With PBE+D3, we obtain for Na3AsS4 (P-421c) a volume of 21.9 Å³/atom.
Calculations on a thin (100)-oriented layer of AlSb (ca. 14 Å thick, outermost antimony exchanged for phosphorus) with r²SCAN+rVV10 yield a work function of 4.47 eV.
With MACE-MPA-0+D3(BJ) (machine-learned potential), we obtain for gallium-site zinc (Zn(Ga)) (next to 1 Ga and 3 S) in ordered In0.5Ga0.5S0.5Se0.5 (P3m1) (1/8 substitution) a substitution energy of 0.22 eV.
Calculations on phosphorus-site selenium (Se(P)) in BaMn2P2 (I4/mmm) (1/10 substitution) with LDA yield a density of states within about 0.4 eV of the Fermi level of 0.847 states/eV per atom, a spin polarisation near the Fermi level of -28.86 %, a net spin moment of the cell of 11.88 μB and a largest spin moment on one atom of 1.274 μB.
Calculations on the Zn3SSeTe (11-20) surface (P3m1) (4.1 Å thick film) with PBE yield an ionization energy of 5.78 eV.
With MACE-MPA-0 (machine-learned potential), we obtain for Ni3Sb (Pmmn) a volume of 12.9 Å³/atom. Experimentally, it has a volume of 13.02 Å³/atom (diffraction).
Calculations on ordered GaSe0.5S0.5 (P3m1) with PBE+D3(BJ) yield a volume of 23.1 Å³/atom.
With PBEsol, we obtain for NiCdSn2 (P-3m1) (remark: without LO-TO splitting) a highest zone-center phonon frequency of 199 cm-1.
Calculations on the C11b WSi2 (1 0 1) surface (14.8 Å thick film) with PBEsol yield a work function of 5.08 eV. When WSi2 (I4/mmm) is measured, the work function is 4.7 eV (approximate mid-value of reported values).
With PBE, we obtain for the (11-20) surface of Al4PAsSb2 (R3m) (8.4 Å film) an ionization energy of 5.07 eV.
With PBE0@PBE, we obtain for the 2H-SiC (11-20) surface (P63mc) (4.6 Å slab, dangling bonds saturated with H) an electron affinity of 1.11 eV.
With PBE, we obtain for the CrMoCN (11-20) surface (P-6m2) (5.5 Å thick film) (remark: doubtful) a density of states within about 0.2 eV of the Fermi level of 0.865 states/eV per atom.
Calculations on nitrogen-site silicon (Si(N)) (site 2 of 2) in BN (P-6m2) (1/18 substitution) with PBEsol (remark: doubtful: it includes the strain energy of another functional's geometry) yield a substitution energy of 8.17 eV.
With MACE-MPA-0+D3(BJ) (machine-learned potential), we obtain for Sc2YInO6 (R3) a formation energy of -3.24 eV/atom.
Calculations on the (100) surface of TaSiAs (P4/nmm) (7.0 Å film) with PBEsol yield a mean distance to the nearest neighbour of 2.559 Å, a distance between the film's outermost nuclei of 5.238 Å and a shortest distance between two atoms of 2.452 Å.
Calculations on the ZrTaMo (0 1 0) surface (Cmmm) (6.9 Å thick film) with WC (remark: doubtful: it includes the strain energy of another functional's geometry) yield a surface energy of 2.01 J/m2.
With MACE-MPA-0 (machine-learned potential), we obtain for Fe2CoNi (P4/mmm) (remark: without LO-TO splitting) a highest zone-center phonon frequency of 248 cm-1.
With PBE, we obtain for ordered MgGe0.5Sn0.25Si0.25N2 (P1) a mean distance from Sn to its 4 nearest neighbours of 2.071 Å.
With PBE0@PBE, we obtain for the (0001) surface plane of quartz (SiO2) (P3221) (7.3 Å thick film) a theoretical smallest direct gap of 6.352 eV. In experiments on bulk SiO2 (P42/mnm), the optical gap is 8.75 eV (single crystal, 290 K, optical absorption threshold).
Calculations on the ordered Cd0.5Hg0.5Se0.25Te0.75 (11-20) surface (R3m) (11.6 Å thick film) with PBE+D3(BJ) yield an ionization energy of 5.09 eV.
With PBE, we obtain for the PtAg3 (1 1 1) surface (Pm-3m) (4.6 Å thick film) (remark: doubtful: it includes the strain energy of another functional's geometry) a surface energy of 0.90 J/m2.
With PBE, we obtain for AlIn3 (Pm-3m) (remark: doubtful) a density of states within about 0.4 eV of the Fermi level of 0.499 states/eV per atom.
With PBE, we obtain for Heusler Ni2MnSb (Fm-3m) a lattice constant a of 6.065 Å. Measurements on Ni2MnSb (Fm-3m) find a = 6.027 Å (L2_1 Heusler austenite).
Calculations on a two-dimensional (2D) nanosheet of ordered CuTe2Br0.5Cl0.5 with PBE yield an ionization energy of 5.12 eV.
Calculations on a sheet of Cu2WS2Se2 (P2) (2 layers) with rSCAN yield an electron affinity of 4.27 eV.
With PBE, we obtain for gallium-site aluminum (Al(Ga)) (site 2 of 2) in ZrGa3 (I4/mmm) (6.67% Al-doped) a density of states within about 0.4 eV of the Fermi level of 0.320 states/eV per atom.
Calculations on the WGeSi (1 0 0) surface (Ibam) (8.0 Å thick film) with PBEsol yield a work function of 4.52 eV.
Calculations on the cubic TiC (0 0 1) surface (4.3 Å thick film) with PET-OMAD-S (machine-learned potential) yield a surface energy of 2.00 J/m2. In experiments on TiC (Fm-3m), the mean surface energy is 1.19 J/m² (polycrystal).
Calculations on the ZnSnO3 (1 0 0) surface (C2/m) (18.9 Å thick film) with rigid-ion Morse (force field) yield a surface energy of 1.03 J/m2.
With LDA, we obtain for Hg7S2Te5 (Cm) a volume of 30.8 Å³/atom.
With PBEsol, we obtain for the (11-20) surface of In2BAs3 (P3m1) (6.1 Å film) (remark: doubtful: it includes the strain energy of another functional's geometry) a surface energy of 0.22 J/m2.
Calculations on tin-site gallium (Ga(Sn)) (site 1 of 2) in ordered Mg0.5Cd0.5SnO3 (R3) (1/8 substitution) with PBE yield a net spin moment of the cell of 1 μB and a largest spin moment on one atom of 0.120 μB.